Formula & Space group & System & Theory & Remark & Result & observed \\
\hline
Hf2GeNbO8 & Amm2 & - & PET-OMat-S (machine-learned potential) & - & lowest optical phonon at the zone centre (negative if imaginary) -76.80 cm⁻¹ & - \\
TaBiSn2O6 & Pmm2 & - & rVV10 & - & energy of formation -1.83 eV/atom & - \\
TlGaTi2S6 & Pmm2 & +1.6% biaxial strain in the (001) plane, other dimensions held & SCAN & - & calculated band gap 0.38 eV & - \\
MoTiN2 & Pmm2 & - & GGA-PBE & - & volume 9.9 Å³/atom & - \\
AlFeCo2 & Cmmm & Cmmm order with 50% unlike pairs & MS2 & - & net moment 1.26 μB/atom & AlFeCo2 (Fm-3m): saturation moment per atom = 1.24 μB (bulk) \\
GaTlSeTe & Fmmm & - & PET-OMAD-S (machine-learned potential) & - & lowest optical phonon at the zone centre (negative if imaginary) 14.78 cm⁻¹ & - \\
In5AlN6 & P31m & - & r²SCAN & doubtful: it includes the strain energy of another functional's geometry & energy of formation -0.36 eV/atom & - \\
CuZrSi2 & P4/nmm & -3% biaxial strain in the (001) plane & r²SCAN & - & volume 15.0 Å³/atom & - \\
PAsO4 & Pnma & -2.4% biaxial strain in the (001) plane & HSE06@PBE & - & calculated smallest direct gap 6.304 eV & - \\
PbTiCSn & Pmm2 & at 1 GPa & PBE+D3(BJ) & - & lattice constant a 3.465 Å; lattice constant b 3.510 Å; lattice constant c 7.040 Å; density 7.481 g/cm³; mean distance to the nearest neighbour 2.262 Å; shortest distance from Sn to its first shell of neighbours 2.145 Å & - \\
HfZr2SiO8 & Cmmm & - & SevenNet-l3i5 (machine-learned potential) & - & shear modulus (Hill average) 101.6 GPa; Young's modulus (Hill average) 263.0 GPa; Poisson's ratio (Hill average) 0.295; longitudinal speed of sound in a polycrystal 7.565 km/s; transverse speed of sound in a polycrystal 4.082 km/s; elastic Debye temperature 597.0 K & - \\
Pb2TiSnO6 & P4/mmm & - & PBE0 & - & calculated band gap 3.79 eV & - \\
MgTaNbO6 & P-421m & - & GGA-PBEsol & - & mean electron mass 1.98 m_e & - \\
2H-WSSe & - & -2% biaxial strain in the (0001) plane & DFT-LDA & - & mean electron mass 0.39 m_e & - \\
Pd2IrCo2Si5 & P4mm & at 9 GPa & GGA-PBEsol & - & density of states within about 0.2 eV of the Fermi level 0.545 states/eV per atom & - \\
LiF & Fm-3m & +1% uniaxial strain along [001], other dimensions held & GGA-PBE & - & calculated smallest direct gap 8.784 eV & unstrained LiF (Fm-3m): optical gap = 12.61 eV (at an unstated temperature) \\
NbAl5 & R-3c & - & GGA-PBE & - & volume 16.4 Å³/atom & - \\
PbSn2Si & P-4m2 & - & r²SCAN & without LO-TO splitting & top optical phonon 306 cm-1 & - \\
MoW3S7Se & P3m1 & - & PBE+D3(BJ) & - & lattice constant a 3.168 Å; lattice constant c 24.40 Å; density 7.447 g/cm³; mean distance to the nearest neighbour 2.417 Å & - \\
ZrSc2As2Se2 & Pmmm & - & PET-OMAD-S (machine-learned potential) & - & volume 21.9 Å³/atom & - \\
InBPAs & P3m1 & -1.6% biaxial strain in the (10-10) plane & PET-OMAD-S (machine-learned potential) & - & volume 18.7 Å³/atom & - \\
CrNb3N4 & C2/m & - & GGA-PBEsol & not the ground state & net moment 0.29 μB/atom & - \\
rock-salt AgF & - & -1% biaxial strain in the (110) plane & AM05 & - & volume 14.9 Å³/atom & unstrained AgF (Fm-3m): volume = 14.89 Å³/atom (diffraction) \\
BiNbO4 & P-4m2 & - & MACE-MPA-0+D3(BJ) (machine-learned potential) & - & lowest optical phonon at the zone centre (negative if imaginary) -125.8 cm⁻¹ & - \\
GaAlAsSb & P3m1 & at 1.5 GPa & GGA-PBE & without LO-TO splitting & top optical phonon 322 cm-1 & - \\
GeS & - & sheet, on the lattice of GeSe & GGA-PBE & - & ionization energy 5.24 eV & - \\
TiCo2Al2 & I4/mmm & - & GGA-PBE & - & density of states within about 0.2 eV of the Fermi level 0.880 states/eV per atom; spin polarisation near the Fermi level -21.42 %; shear modulus (Hill average) 67.58 GPa; Young's modulus (Hill average) 174.8 GPa; elastic constant C11 218.7 GPa; elastic constant C12 74.05 GPa & - \\
In2PSb & R3m & at 4 GPa & GGA-PBEsol & doubtful & density of states within about 0.2 eV of the Fermi level 0.036 states/eV per atom & - \\
GaSc3O6 & R3 & at 20 GPa & GGA-PBEsol & - & hole mass (harmonic mean over directions) 1.038 m_e & - \\
SnAg2BaS4 & I222 & +1% biaxial strain in the (001) plane, other dimensions held & PBE0@PBE & - & calculated smallest direct gap 2.822 eV & - \\
C & Fd-3m & -1% uniaxial strain along [001] & GGA-PBE & - & density 3.533 g/cm³; mean distance to the nearest neighbour 1.542 Å; shortest distance from C to its first shell of neighbours 1.542 Å; longest distance from C to its first shell of neighbours 1.542 Å; mean transverse strain 0.111 % & unstrained C (cubic, Fd-3m): density = 3.51 g/cm³ \\
FeAuTe2 & P-3m1 & - & r²SCAN & doubtful: it includes the strain energy of another functional's geometry & energy of formation 0.16 eV/atom & - \\